Formula, Space group, System, Theory, Remark, Result, expt.
Rb₂ZnGeSe₄, I4̄2m, "P dopant on a Se site, sublattice concentration 1/16", DFT-HSE06, -, computed largest gap near E_F 1.223 eV; computed electronic gap between occupied and empty levels 1.223 eV; M_tot per cell 1 μ_B; maximum local spin moment 0.449 μ_B, -
Hf2TaNb3C6, P-3m1, "neutral Ta-on-Hf antisite, 36-atom cell, from the pure elements", r²SCAN+SOC, doubtful: it includes the strain energy of another functional's geometry, energy of formation 1.0 eV, -
AuSnSb, P3m1, -, DFT-r2SCAN, -, density of states N(E) averaged over approximately E_F ± 0.4 eV 0.449 states/eV per atom, -
Mg6S4TeSe, P1, -, HSEsol, -, m_e* 0.24 mₑ, -
Fe3Ni, P2/m, "Co substituting for Fe (8-fold site), 8.33% Co", PBEsol+DMFT, -, largest persistent d-electron local moment in the paramagnet 2.124 μ_B; largest instantaneous d-shell moment m_inst 2.526 μ_B, -
La₃Pt₂NiSn₃, P6̄2m, -, BEEF-vdW, -, density of states N(E) averaged over approximately E_F ± 0.2 eV 0.388 states/eV per atom, -
Cu₃AgZn₂Zr₂Se₈, C2, -, MN15, -, lowest photon energy hν with α ≥ 10 μm⁻¹ 4.188 eV; 589 nm reflectivity 21.70 %; n at 589 nm 2.744; imaginary refractive index (589 nm) 0.000; n at 193 nm 2.213; imaginary refractive index (193 nm) 1.788, -
Ag₂SeO₃, P2₁/c, "Sb dopant on a Se site, sublattice concentration 1/8", DFT-PBEsol, doubtful: it relaxed to a cell whose proportions differ from the given one's by over 8%, computed largest gap near E_F 1.336 eV; computed electronic gap between occupied and empty levels 0.200 eV, "undoped Ag2SeO3 (P21/c): band gap 3.72 eV (powder, diffuse reflectance)"
V₂Al₃, C2/m, "neutral vacancy on the Al sublattice (12-fold site), 30-atom host supercell", DFT-PBEsol, -, density of states N(E) averaged over approximately E_F ± 0.4 eV 0.650 states/eV per atom, -
MgCd₄ZnTe₆, P3m1, -, r²SCAN+rVV10, doubtful: it includes the strain energy of another functional's geometry, E_form -0.6 eV per atom, -
PbSeO₄, P2₁/c, -, MACE-MPA-0 (machine-learned potential), -, atomic volume 16 Å³/atom, volume 14.95 Å³/atom (diffraction)
V₂AlN, R3̄m, -, PET-OMat-S (machine-learned potential), -, E_form -0.8 eV per atom, -
cubic PdSe₂, -, "Mg dopant on a Pd site, sublattice concentration 1/8", DFT-PBEsol, -, density of states N(E) averaged over approximately E_F ± 0.4 eV 0.556 states/eV per atom, -
CaMgAg₅, I4̄m2, -, DFT-HSE06, -, E_form -0.2 eV per atom, -
Hf2InB2, Cmmm, "(110) surface, 12.1 Å film", r²SCAN+SOC, -, density of states N(E) averaged over approximately E_F ± 0.2 eV 0.339 states/eV per atom, -
ordered Hf₀.₅Ti₁.₅Pd, P4mm, "(110)-oriented surface, t_film = 8.8 Å", TM, -, density of states N(E) averaged over approximately E_F ± 0.2 eV 1.214 states/eV per atom, -